crystal; space group; case; expt.; functional; remark; result
Pt-Cu-Al compound Pt2CuAl; Fm-3m; -; -; hybrid DFT (HSE06); -; calculated band gap 0.00 eV
Ga3PAsSb; Imm2; -; -; PBEsol on HSE06 bands+SOC; -; "directionally averaged electron mobility at 300 K 6693 cm²/(V s); μ_p at 300 K (isotropic average) 1265 cm²/(V s)"
ScBiO3 (scandium bismuth oxide); C2/m; -; -; DFT (r2SCAN); -; low-frequency dielectric constant 25.1
Cs3Bi3Te2SSe3; Cm; -; -; DFT (r2SCAN); -; lowest optical phonon frequency at Γ (imaginary shown as negative) 30.36 1/cm
Pt-Rh compound Pt3Rh; P-6m2; on the lattice of Pt3Au; -; HSEsol; -; total magnetic moment per atom 0.78 μB per atom
Ca3WO6 (calcium tungsten oxide); C2/m; -; Ca3WO6 (P21/c): volume 12.91 Å³/atom (diffraction); HSEsol; -; volume per atom 12.8 Å³ per atom
Ca2PdPtH8; C2/m; -; -; HSE12+SOC; -; volume per atom 10.9 Å³ per atom
Sr2HgGe (strontium mercury germanide); Fm-3m; -; -; DFT (r2SCAN); -; bulk elastic modulus 38 GPa
Co-Fe-Zn compound Co2FeZn; P4/mmm; -; -; BLYP; -; ΔE_f 0.01 eV per atom
FeSi-type PdAl; -; +2% biaxial strain in the (001) plane; -; HSEsol; -; calculated band gap 0.00 eV
Al2GeO5; Cmcm; -; -; rigid-ion Morse (force field); doubtful: it relaxed to a cell whose proportions differ from the given one's by over 8%; "Voigt–Reuss–Hill shear modulus 95.60 GPa; VRH Young's modulus 248.6 GPa; Poisson's ratio (Hill) 0.300; speed of sound (longitudinal, polycrystalline) 8.740 km/s; polycrystalline transverse sound velocity 4.670 km/s; Debye temperature from elastic wave velocities 726.1 K"
LaYMn2Co2P4; C222; -; -; OFR2; -; density of states within about 0.2 eV of the Fermi energy 0.443 states/eV per atom
NaMnCl3 (sodium manganese chloride); R-3; +3% biaxial strain in the (11-20) plane; -; DFT (r2SCAN); -; total magnetic moment per atom 1.00 μB per atom
RbGaGe; P63/mmc; -; -; EV93; doubtful; electron effective mass m* 0.29 m_e
Ta-In compound Ta7In; Fm-3m; -; -; PET-MAD-S 1.6 (machine-learned potential); without LO-TO splitting; highest phonon wavenumber at q = 0 (without LO–TO splitting) 186 1/cm
zinc-blende ZnS; F-43m; +1% uniaxial strain along [110]; unstrained ZnS (β, cubic, F-43m): density 4.102 g/cm³; DFT (r2SCAN); -; "ρ_calc 4.124 g cm⁻³; average nearest-neighbor distance 2.334 Å; min. S–1NN distance 2.334 Å; distance from sulfur to the furthest atom in its first coordination sphere 2.338 Å; average Poisson strain -0.294 %"